Calculated properties

Stillinger-Weber (force field) predicts that Cd$_{3}$ZnSe$_{4}$ [R3m] (at 4 GPa) has a lowest q = 0 optical phonon frequency ν$_{opt}$ (minus sign if imaginary) of 51.52 cm-1.

HSE12s gives NiWF6 [R-3] a magnetic moment of 0.00 μB/atom.

HSE06 predicts that perovskite KTO (+1.5% biaxial strain in the (110) plane) has a theoretical smallest direct gap of 4.002 eV. As measured, unstrained KTaO3 (Pm-3m) has a smallest direct gap of 4.15 eV (295 K, spectroscopic ellipsometry).

r²SCAN gives silica [P2$_{1}$] (at 8 GPa) (remark: without LO-TO splitting) an ω$_{max}$(Γ) of 1291 cm-1. Experimentally, SiO2 (rutile (stishovite), P42/mnm) at ambient pressure has a highest zone-centre phonon of 967 cm⁻¹ (Raman scattering).

PBEsol gives VZnGa2 [P4/mmm] an elastic tensor component C$_{12}$ of 97.32 GPa, an elastic tensor component C$_{13}$ of 101.2 GPa, an elastic tensor component C$_{33}$ of 187.9 GPa, an elastic tensor component C$_{44}$ of 69.23 GPa, a largest local spin magnetic moment μ$_{spin}$ of 0.521 μB and a Drude plasma energy ħω_p averaged over directions of 4.730 eV.

PBEsol gives GaAl2P2Sb [I-4m2] (-3.6% uniaxial strain along [001], other dimensions held) a strain energy E$_{s}$ of 10.88 meV/atom and a uniaxial tensile stress (negative in compression) of -4.090 GPa.

r²SCAN predicts that Cd$_{5}$S$_{4}$Se [R3m] (at 6 GPa) (remark: without LO-TO splitting) has an ω$_{max}$(Γ) of 329 cm-1.

B1WC gives alpha-tin monosulfide (-1.2% biaxial strain in the (010) plane) a theoretical VBM–CBM gap of 1.51 eV. Experimentally, unstrained SnS (Pnma) has a band gap of 1.07 eV.

r²SCAN gives TaMoNiAl [F$\bar{4}$3m] (remark: without LO-TO splitting) an ω$_{max}$(Γ) of 302 cm-1.

PBEsol gives Ca$_{3}$S$_{2}$Se [P$\bar{3}$m1] (-3.6% biaxial strain in the (10-10) plane) a volume of 22.2 Å³/atom.

HSE06 predicts that BaLaFeO$_{4}$ [I4mm] (remark: doubtful) has a theoretical VBM–CBM gap of 1.09 eV.

PET-OMAD-S (machine-learned potential) predicts that InAl$_{2}$GaAs$_{2}$Sb$_{2}$ [Pm] has a ΔE$_{f}$ of -0.20 eV per atom.

SevenNet-0 (machine-learned potential) predicts that VRuCoSi$_{3}$ [R3m] (-1% biaxial strain in the (0001) plane) has a strain energy E$_{s}$ of 0.589 meV/atom and a direction-averaged in-plane stress σ$_{ip}$ (positive for tension) of -0.607 GPa.

LMBJ predicts that MgSbSe$_{2}$I [C2/m] (+1.6% uniaxial strain along [100]) has a theoretical smallest direct gap of 1.728 eV.

LDA gives Fr2K2OI2 [I4/mmm] an electron effective mass of 0.28 m₀.

HSE06+D3(BJ) predicts that PSCl [P3m1] has a lowest q = 0 optical phonon frequency ν$_{opt}$ (minus sign if imaginary) of -28.50 cm-1.

MS-PBEl gives titanium monoxide [P$\bar{6}$m2] a volume of 9.8 Å³/atom. In experiments on TiO (Fm-3m), the volume is 9.11 Å³/atom (diffraction).

revTPSS gives ZrSiNbN$_{3}$ [P3m1] a theoretical VBM–CBM gap of 0.00 eV.

PBEsol gives RbGaIn$_{2}$Cl$_{6}$ [R3] (on the lattice of RbScIn2Cl6) a mean nearest-neighbour distance of 2.602 angstrom and a mean distance d$_{avg}$ of the 6 nearest atoms from the Ga site of 2.389 angstrom.

SG4 predicts that SrInN [P4/nmm] has a DOS near E$_{F}$ (about ±0.4 eV) of 0.167 states/eV per atom.

PET-OMat-S (machine-learned potential) predicts that In$_{4}$AlPAs$_{4}$ [Imm2] (remark: without LO-TO splitting) has an ω$_{max}$(Γ) of 358 cm-1.

PBEsol gives CdZn$_{4}$Se$_{3}$Te$_{2}$ [Imm2] a ΔE$_{f}$ of -0.52 eV per atom.

PBEsol predicts that BeZnSi2Sb3P [P1] has a volume of 23.3 Å³/atom.

PBEsol gives TaMoRhPt [Pmmm] a S-wave velocity of the polycrystalline material of 3.069 km/s and a θ$_{D}$ from the mean sound velocity of 412.1 K.